Simulation summary

We ran DFT-PBEsol on Ga3AlSb2As2 in Pmm2 and found that its formation energy is -0.20 eV/atom.

We ran rev-vdW-DF2 on triclinic La₃YS₈ in P1 (remark: doubtful: it includes the strain energy of another functional's geometry) and found that its formation energy is -1.96 eV/atom.

We ran r²SCAN+rVV10 on orthorhombic ordered W₀.₂₅Mo₀.₇₅Te₂ in Imm2 (remark: without LO-TO splitting) and found that its highest-frequency Γ mode without LO–TO splitting is 292 cm⁻¹.

We ran ωB97X on ilmenite-type MgGeO₃ in R3̄ (+3% equibiaxial strain in (101̄0)) and found that its calculated band-gap energy is 10.66 eV. In the lab, unstrained MgGeO3 (Pbca) shows an optical gap of 5.68 eV (polycrystal, 295 K, diffuse reflectance).

When tetragonal ZrTiCoPd in P4mm is calculated with BEEF-vdW, the atomic volume is 15.9 Å³/atom.

We ran DFT-PBEsol on tetragonal Fe₃Si in I4/mmm and found that its ρ is 7.688 g/cc, its average nearest-neighbour interatomic distance is 2.394 Å and its mean separation ⟨d⟩ between silicon and its 8 closest neighbors is 2.394 Å. Experimentally, Fe3Si (Fm-3m) has a density of 7.191 g/cm³ (single crystal, 293 K).

We ran TASK on orthorhombic ordered Cd₀.₂₅Zn₀.₇₅Se in Pmm2 and found that its calculated direct band gap is 2.484 eV. Measurements on Cd0.25Zn0.75Se (alloy, F-43m) find a band gap of 2.46 eV (film, 15 K, photoluminescence).

We ran DFT-PBEsol on monoclinic Ga₂BNAs₂ in Cm and found that its atomic volume is 15.6 Å³/atom.

When rhombohedral B₇P₂Bi₃Sb₂ in R3m is calculated with PET-MAD-S 1.6 (machine-learned potential), the formation energy is 0.44 eV/atom.

We ran hybrid DFT (HSE06) on tetragonal WRuAg₂ in I4̄m2 (remark: without LO-TO splitting) and found that its highest-frequency Γ mode without LO–TO splitting is 213 cm⁻¹.

When trigonal ordered Al₀.₂₅In₀.₃₇₅Ga₀.₃₇₅N in P3m1 is calculated with SCAN (remark: doubtful: it includes the strain energy of another functional's geometry), the formation energy is -0.56 eV/atom.

We ran hybrid DFT (HSE06) on tetragonal VPd₅Zn in P4/mmm and found that its K0 is 157 GPa.

When orthorhombic TiNbMnRu in Cmm2 is calculated with AM05, the density of electronic states g(E) within roughly 0.4 eV on either side of the Fermi level is 0.412 states/eV per atom.

When trigonal Mg₂Al₂S₂Se₃ in P3̄m1 is calculated with PET-MAD-S 1.6+D3(BJ) (machine-learned potential) (remark: without LO-TO splitting), the highest-frequency Γ mode without LO–TO splitting is 551 cm⁻¹.

We ran DFT-PBEsol on hexagonal Hf₄ZnGeC₂ in P6̄m2 (remark: doubtful: the average over energy may be far from the value at the Fermi level itself, and can even change the other way) and found that its density of electronic states g(E) within roughly 0.2 eV on either side of the Fermi level is 0.468 states/eV per atom.

When tetragonal ordered ZrTiSi₀.₂₅Ge₀.₇₅ in I4mm is calculated with r²SCAN+D3(BJ), the formation energy is -0.85 eV/atom.